InNb3O9 [P21] was studied in r2SCAN meta-GGA (remark: without LO-TO splitting), where its highest optical phonon frequency at Γ equals 958 1/cm.

Nb6O16Sr [Amm2, no. 38] was studied in r²SCANh (remark: without LO-TO splitting), where its highest optical phonon frequency at Γ equals 892 1/cm.

Within r²SCANh, LiHgPO4 [Pnma] (remark: without LO-TO splitting) is found to have a highest optical phonon frequency at Γ of 1122 1/cm.

O12Sn4TiZr3 [Pm, no. 6] was studied in r²SCANh (remark: without LO-TO splitting), where its highest optical phonon frequency at Γ equals 767 1/cm.

Within PBE0, Hf3O12Sr4Ti [P-1, no. 2] (remark: without LO-TO splitting) is found to have a highest optical phonon frequency at Γ of 840 1/cm.

β-Ag2MoO4 was studied in r2SCAN meta-GGA (remark: without LO-TO splitting), where its highest optical phonon frequency at Γ equals 863 1/cm. In the lab, Ag2MoO4 (Fd-3m) shows a highest zone-centre phonon of 873 cm⁻¹ (powder, micro-Raman).

Within r²SCANh, O12Pb4TiZr3 [Pm, no. 6] (remark: without LO-TO splitting) is found to have a highest optical phonon frequency at Γ of 785 1/cm.

Within r²SCANh, GeO [P2_12_12_1, no. 19] (remark: without LO-TO splitting) is found to have a highest optical phonon frequency at Γ of 675 1/cm.

Within r²SCAN+U, Bi2Fe2H2O10Zn [P2_1/c, no. 14] (remark: without LO-TO splitting) is found to have a highest optical phonon frequency at Γ of 3397 1/cm.

Within r2SCAN meta-GGA, Ga2Te3 [Cc, no. 9] (remark: without LO-TO splitting) is found to have a highest optical phonon frequency at Γ of 232 1/cm.

Within r²SCAN+U, F4MnTl [C2/c, no. 15] (remark: without LO-TO splitting) is found to have a highest optical phonon frequency at Γ of 589 1/cm.

Within r²SCAN0, LaYO2(O2) [P21/m] (remark: without LO-TO splitting) is found to have a highest optical phonon frequency at Γ of 920 1/cm.